First-principles data

formula, space group, expt., method, atomic volume [Å³ per atom]
monoclinic Mo₂As₃, P2₁/m, -, PBEsol, 17
monoclinic HfZn₃Al₂Ga, C2/m, -, HSEsol, 18
orthorhombic La₂Pt₂SiGe₃, Amm2, -, r²SCAN, 21
monoclinic NaAsS₂, C2/c, NaAsS2 (P21/c): volume 23.00 Å³/atom (diffraction), PBEsol, 22
hexagonal Ba₃Mg₃Cu₂Au, P-6, -, PET-OMAD-S (machine-learned potential), 28
Ni3Sn2Bi, Cmcm, -, PBEsol, 17
trigonal Li₂SrO₂, P-3m1, -, rigid-ion Morse (force field), 12
Ni4CuRhAl8, Cmmm, -, HSE06, 14